- MgZnO₂ (R3̄m, rhombohedral), +1% biaxial strain in the (0001) plane: CHGNet 0.3.0 (machine-learned potential) volume 10.0 Å^3/atom
- In₂Ga₂SeTe₃ (Fmm2, orthorhombic), +1.5% biaxial strain in the (100) plane: GGA-PBE volume 30.9 Å^3/atom
- Hf₂Zr₃O₁₀ (I4/mmm, tetragonal), +1% biaxial strain in the (001) plane: PET-OMAD-S (machine-learned potential) volume 10.9 Å^3/atom
- ZnS (zinc sulphide) (P6₃mc, hexagonal), +2% biaxial strain in the (0001) plane: Stillinger-Weber (force field) volume 20.1 Å^3/atom [observed: unstrained ZnS (8-layer polytype, P63mc): volume = 19.71 Å³/atom (diffraction)]
- MgZn₃O₄ (Pmm2, orthorhombic): PBEsol+U volume 11.9 Å^3/atom
- GeSi4 (R3m), -0.75% biaxial strain in the (0001) plane: GGA-PBEsol volume 20.3 Å^3/atom
- ScYAl₂O₆ (P3̄m1, trigonal), -2% biaxial strain in the (0001) plane: GGA-PBE volume 11.1 Å^3/atom
- VWB₄ (P6̄m2, hexagonal): GGA-PBE volume 8.8 Å^3/atom